Computed values

IrLaOSb(1 0 0) surface in P4/nmm, #129, 6.3-Å-thick slab
functional: r2SCAN meta-GGA
surface formation energy: 1.13 J m⁻²

ReGaSi (rhenium gallium silicide) in P4/nmm, #129, (1 1 0) surface plane, 6.7-Å-thick slab
functional: HSEsol
remark: doubtful: it includes the strain energy of another functional's geometry
surface formation energy: 2.51 J m⁻²

ordered Y2Co2In0.5Ga0.5 in P4/m, #83
functional: PBEsol+SOC
remark: doubtful
net magnetic moment μ: 0.14 μ_B/atom

Ir2Si (iridium silicide) in Pnma, #62, (0 1 0) surface plane, 8.0-Å-thick slab
functional: r²SCAN+SOC
calculated E_g: 0.00 eV

Pb3SSe3Sn in Pmm2, #25
functional: DFT (PBEsol)
calculated energy of the lowest unoccupied state relative to the highest occupied state: 0.000 eV

MgVO3 (magnesium vanadium oxide) in Cmcm, #63, As at the vanadium position (As_V), site fraction 1/6
functional: r2SCAN meta-GGA
net spin magnetic moment per cell: 4 μB
largest single-site spin moment (m_max): 0.789 μB

Bi in P63/mmc, (0001) surface, 10.4 Å film
functional: PBEsol+D3(BJ)
remark: doubtful: it includes the strain energy of another functional's geometry
surface formation energy: 0.43 J m⁻²
observed: Bi (phase not stated): mean surface energy = 0.5 J/m² (513 K)

ordered In0.4Ga0.6As0.6Sb0.4(0 1 0) surface in Cm, #8, 4.2-Å-thick slab
functional: PET-OMat-S (machine-learned potential)
surface formation energy: 0.35 J m⁻²

EuGa2Al2 in I4/mmm, (100) surface, 6.3 Å film
functional: DFT (PBEsol)
largest single-site spin moment (m_max): 6.867 μB

Pb4S4SeSn in C2/m, #12, neutral H interstitial defect (H_i), supercell size: 30 atoms
functional: HSE06 hybrid DFT
calculated largest gap near E_F: 0.529 eV
calculated energy of the lowest unoccupied state relative to the highest occupied state: 0.000 eV

Ir4Cu intermetallic in I4/m, #87, Ag at the Cu position (AgCu), site fraction 1/8
functional: HSE06 hybrid DFT
electronic density of states near the Fermi level (within about 0.4 eV): 0.650 states/eV per atom

tin(II) oxide (SnO) in P2_12_12_1, #19, (0 1 0) surface plane, 10.9-Å-thick slab
functional: HSE06 hybrid DFT
calculated E_g: 1.88 eV
observed: bulk SnO (P4/nmm): band gap = 0.7 eV

ordered CaPtSi0.5Ge0.5 in P2_1, #4
functional: HSE06 hybrid DFT
calculated E_g: 0.00 eV

Ca2AuGa intermetallic in Fm-3m, #225, (1 1 0) surface plane, 10.2-Å-thick slab
functional: DFT-LDA
work function φ: 3.36 eV

ordered In0.6Ga0.4P0.4Sb0.6(11-20) surface in R3m, #160, 4.3-Å-thick slab
functional: r2SCAN meta-GGA
electron affinity χ: 3.68 eV

MgCu2Se2, (11-20) film, about 8 Å thick (on the ordered crystal's own axes)
functional: HSE12
calculated E_g: 2.07 eV